Calculated properties

S2SeTe3Zn6 (P1), under 2 GPa | MACE-MPA-0+D3(BJ) (machine-learned potential) | average volume per atom: 23.4 Å³/atom
Ag4CuNiW2 (P4/nmm) | r²SCAN | average volume per atom: 15.2 Å³/atom
Co3Ni2PtW2 (Pmm2), under uniaxial strain of +0.75% in the [001] direction | HSE06 | average volume per atom: 12.0 Å³/atom
AuCs2H5 (I4mm), -1% isotropic strain within the (001) plane | optB88-vdW | average volume per atom: 22.0 Å³/atom
MnFeNi4Ga2 (P4/mmm), +1% uniaxial strain along [001] | GGA-PBEsol | average volume per atom: 11.5 Å³/atom
In2AlBN4 (Pm) | MACE-MPA-0 (machine-learned potential) | average volume per atom: 11.5 Å³/atom
Fe5MnPd2 (Pmmm), -2% isotropic strain within the (001) plane | SevenNet-0 (machine-learned potential) | average volume per atom: 12.9 Å³/atom
ClSe2 (C2/m) | LDA | average volume per atom: 23.7 Å³/atom
Ni2V (I4/mmm) | r²SCAN | average volume per atom: 11.3 Å³/atom [measured: Ni2V (Immm): volume 11.57 Å³/atom (diffraction)]
C4H5BrN2O (P-1), under 1 GPa | PET-OMat-S+D3(BJ) (machine-learned potential) | average volume per atom: 10.1 Å³/atom [measured: C4H5BrN2O (P-1) at ambient pressure: volume 11.53 Å³/atom (293 K, diffraction)]
CrGaMn2O6 (R3) | GGA-PBEsol | average volume per atom: 9.7 Å³/atom
C18H12ClN3O3 (P-1) | SevenNet-0+D3(BJ) (machine-learned potential) | average volume per atom: 9.8 Å³/atom [measured: volume 10.51 Å³/atom (293 K, diffraction)]
hexagonal close-packed Ru, -0.8% isotropic strain within the (0001) plane | GGA-PBEsol | average volume per atom: 13.2 Å³/atom [measured: unstrained Ru (P63/mmc): volume 13.55 Å³/atom (diffraction)]
Cu3Sn (P63/mmc) | GGA-PBEsol | average volume per atom: 13.9 Å³/atom [measured: Cu3Sn (Cmcm): volume 14.28 Å³/atom (293 K, diffraction)]
C5Mo2Si2Ti (P3m1) | r²SCAN | average volume per atom: 11.9 Å³/atom
RhSc2V3 (R-3m) | HSE06 | average volume per atom: 16.2 Å³/atom
S6SnTaTi (P3m1), under uniaxial strain of -1% in the [11-20] direction | r2SCAN+D3(BJ) | average volume per atom: 20.4 Å³/atom
Br2La2Sn (P-3m1) | HSE06+D3(BJ) | average volume per atom: 33.3 Å³/atom
Fe3Mn (R-3m), under uniaxial strain of +2.4% in the [0001] direction | MEAM (force field) | average volume per atom: 12.0 Å³/atom
CoHf2Si2 (C2/m), +3% isotropic strain within the (001) plane | r²SCAN | average volume per atom: 16.0 Å³/atom
ordered Zr0.75Ti0.25CoGe (Pm), under uniaxial strain of +2.4% in the [100] direction | MACE-MPA-0 (machine-learned potential) | average volume per atom: 15.4 Å³/atom
CoNi4PtW6 (Amm2), -3% isotropic strain within the (100) plane | OFR2 | average volume per atom: 12.8 Å³/atom
Ag5FCl4 (I4/mmm) | SevenNet-l3i5+D3(BJ) (machine-learned potential) | average volume per atom: 21.4 Å³/atom
AlAs3In3N (R3m) | MACE-MPA-0 (machine-learned potential) | average volume per atom: 24.4 Å³/atom
Pb6SSe4Te (P3m1), +1.2% isotropic strain within the (0001) plane | r²SCAN | average volume per atom: 30.2 Å³/atom
ordered Cs2AuP0.5As0.5 (Amm2) | GGA-PBEsol | average volume per atom: 34.4 Å³/atom
Ag3Cu4Pt (Pmm2), +1.5% isotropic strain within the (010) plane | GGA-PBEsol | average volume per atom: 14.0 Å³/atom
PdTe2 (P-3m1), -3% biaxial strain in the (10-10) plane | HSE06 | average volume per atom: 23.6 Å³/atom [measured: unstrained PdTe2 (P-3m1): volume 23.90 Å³/atom (113 K, diffraction)]
AlB4N5 (I-4m2) | HSE06 | average volume per atom: 6.6 Å³/atom
As2BiIn4Sb (C222), C222 atomic arrangement | r²SCAN | average volume per atom: 32.5 Å³/atom
ordered Si0.5Sn0.5 (P63mc), +3% isotropic strain within the (0001) plane | LDA | average volume per atom: 28.0 Å³/atom
cubic CTa, -3.6% isotropic strain within the (111) plane | HSE12 | average volume per atom: 10.5 Å³/atom [measured: unstrained CTa (Fm-3m): volume 11.04 Å³/atom (diffraction)]